| formula | symmetry | case | theory | remark | result | experimental value |
|---|---|---|---|---|---|---|
| VCuCd2 | P4/mmm | - | r2SCAN | not the ground state | DOS within ~0.2 eV of E$_F$ 0.523 states/eV per atom; mean Fermi velocity ⟨v$_F$⟩ 4.984 10⁵ m/s; spin polarisation of the electronic states near the Fermi level 10.12 %; maximum local spin moment 2.525 μB | - |
| trigonal Ba$_3$CaSn$_2$O$_9$ | P$\bar{3}$m1 | - | r2SCAN | - | lattice parameter a 5.970 Å; cell parameter along the c axis 7.421 Å; calculated density 6.042 g cm⁻³; average nearest-neighbor distance ⟨d$_{NN}$⟩ 2.247 Å | - |
| Ba2PdO3 | Immm | - | r2SCAN | - | calculated density 6.784 g cm⁻³; average nearest-neighbor distance ⟨d$_{NN}$⟩ 2.258 Å; lattice parameter a 3.844 Å; b-axis lattice constant 4.104 Å; cell parameter along the c axis 13.31 Å; mean bond length between the Ba site and its 7 nearest neighbours 2.768 Å | a = 3.836, b = 4.08, c = 13.335 Å (diffraction, on the paper's own axes) |
| cubic germane | I$\bar{4}$3m | at 1 GPa | TPSSh | - | theoretical smallest direct gap 7.689 eV | - |
| Hf3In2 | R-3m | at 0.5 GPa | LDA | - | atomic volume 20.4 Å^3/atom | - |
| tetragonal W$_3$Ag$_2$Ni | P4/mmm | - | r2SCAN | - | atomic volume 15.2 Å^3/atom | - |
| rhombohedral Cr$_3$Fe$_3$Ge$_2$ | R32 | - | PBEsol | - | DOS within ~0.2 eV of E$_F$ 1.185 states/eV per atom; spin polarisation of the electronic states near the Fermi level 5.08 %; maximum local spin moment 0.960 μB | - |
| trigonal GaAs$_5$Se$_6$Te$_3$ | P3m1 | +3% biaxial strain in the (0001) plane | HSE06+D3(BJ) | - | theoretical VBM–CBM gap 0.60 eV | - |
| rhombohedral La$_6$WO$_{12}$ | R$\bar{3}$ | - | HSE06 | - | theoretical VBM–CBM gap 4.68 eV | - |
| tetragonal ordered CaTe$_{0.5}$Se$_{0.5}$ | P4/mmm | - | WC | - | theoretical VBM–CBM gap 0.16 eV | - |
| monoclinic V$_2$MoO$_8$ | C2/m | at 8 GPa | HSE06 | - | atomic volume 11.8 Å^3/atom | V2MoO8 (Cmm2) at ambient pressure: volume = 13.18 Å³/atom (diffraction) |
| AlB2-type TaB2 | P6/mmm | +3.6% shear strain between [0001] and [11-20] | r2SCAN+rVV10 | - | DOS within ~0.2 eV of E$_F$ 0.315 states/eV per atom; mean Fermi velocity ⟨v$_F$⟩ 9.068 10⁵ m/s; strain-induced change in total energy 8.315 meV/atom; τ 8.024 GPa | - |
| trigonal HfZr$_2$S$_6$ | P$\bar{3}$1m | - | PBE0 | - | theoretical smallest direct gap 3.125 eV | - |
| rhombohedral VWZr$_2$C$_4$ | R$\bar{3}$m | on the lattice of VWTi2C4 | LDA (VWN) | - | DOS within ~0.2 eV of E$_F$ 0.336 states/eV per atom | - |
| tetragonal Ni$_5$GaP | P4/mmm | +1.6% biaxial strain in the (100) plane | LDA | - | theoretical VBM–CBM gap 0.00 eV | - |
| Sr2Pd2TeSeO12 | C2 | - | r2SCAN+rVV10 | - | atomic volume 13.4 Å^3/atom | - |